DFT results

At the HSEsol level, the (100) face of CuClI (#2) (slab thickness = 12.0 Å) shows an electron work function of 6.67 eV.

According to DFT-LDA, a zinc-for-indium substitution in V4InC2Sb (#187) (1-in-4 replacement) (remark: doubtful: it includes the strain energy of another functional's geometry) has a substitution energy of 0.23 eV.

At the r2SCAN meta-GGA level, the cesium actinium sulfide CsAcS2 (#166) shows a unit cell dimension a of 4.480 Å and a unit cell dimension c of 24.36 Å.

At the PET-OMat-S (machine-learned potential) level, a neutral palladium vacancy (site 4 of 5) in MgSc3Pd12 intermetallic (#123) (32-atom supercell, referenced to the pure elements) shows a formation energy of 1.54 eV.

Measurements on AgI (P6mm) find a volume of 34.45 Å³/atom (diffraction). At the HSE06+D3 level, 4H-AgI shows a volume of 33.3 A^3/atom.

According to DFT (PBEsol), the vanadium chromium aluminum carbide V3CrAl2C2 (#156) has a B0 of 188 GPa.

At the DFT (PBEsol) level, a neutral Co interstitial in Rb2CoI4 (P21/m) (28-atom cell) shows a calculated highest occupied to lowest unoccupied eigenvalue gap of 0.000 eV.

At the DFT (PBEsol) level, the (110) face of Y5PdIn4 intermetallic (#123) (slab thickness = 7.4 Å) shows a surface energy of 1.06 J/m2.

At the DFT (PBEsol) level, the (10-10) face of scandium cobalt silicide Sc2Co3Si (#194) (slab thickness = 8.6 Å) shows a density of states N(E) averaged over approximately EF ± 0.2 eV of 0.995 states/eV per atom, a near-EF spin polarization of 0.46 % and a max. atomic spin moment ms of 0.668 Bohr magnetons.

According to DFT (PBEsol), HfZr2Co3 intermetallic (#164) (remark: doubtful: two programs disagree under PBEsol) has a density of states N(E) averaged over approximately EF ± 0.4 eV of 0.982 states/eV per atom and a max. atomic spin moment ms of 0.690 Bohr magnetons.

At the DFT (PBEsol) level, the (10-11) face of Co2ZnSn4 intermetallic (#166) (slab thickness = 7.2 Å) shows an electron work function of 4.39 eV.

At the HSE06 hybrid DFT level, the neutral carbon self-interstitial in cesium rubidium platinum carbide CsRbPtC2 (#156) (30-atom supercell, referenced to the pure elements) (remark: doubtful: it includes the strain energy of another functional's geometry) shows a formation energy of 3.66 eV.